With PBE+D3, we obtain for heazlewoodite (Ni3S2) (remark: D3 may have made this false) a longitudinal speed of sound of 5.93 km/s, a transverse speed of sound of 3.10 km/s and a Debye temperature of 437 K.

Calculations on Ta2Rb3AsS11 [Cc] with PBE+D3 yield a lattice constant a of 14.454 Å, a lattice constant b of 12.804 Å, a lattice constant c of 9.526 Å and a cell angle β of 98.98 degrees.

Calculations on monoclinic CuF2 with PBE yield a volume of 12.4 Å³/atom. As measured, it has a volume of 11.45 Å³/atom (diffraction).

With GLLB-SC, we obtain for AuTeI [P2_1/c] (after r2SCAN+rVV10 structural relaxation) a computed band gap of 1.39 eV. As measured, it has an optical gap of 0.9 eV (approximate value, spectral reflectance).

With optB86b-vdW, we obtain for InBiBa2Se5 [Cmc2_1] a volume of 30.3 Å³/atom. As measured, it has a volume of 30.29 Å³/atom (293 K, diffraction).

Calculations on langbeinite-type Tl2Cd2S3O12 with r2SCAN+D3 (remark: D3 may have made this false) yield a bulk modulus of 31 GPa.

With CAM-B3LYP, we obtain for In2Zn3S6 [P3m1] (after r2SCAN+rVV10 structural relaxation) a computed least direct gap of 3.06 eV. When In2Zn3S6 (P3m1) is measured, the band gap is 2.8 eV (optical absorption).

With rVV10, we obtain for GaY [Cmcm] a volume of 24.3 Å³/atom. As measured, GaY (Cmcm) has a volume of 23.79 Å³/atom (diffraction).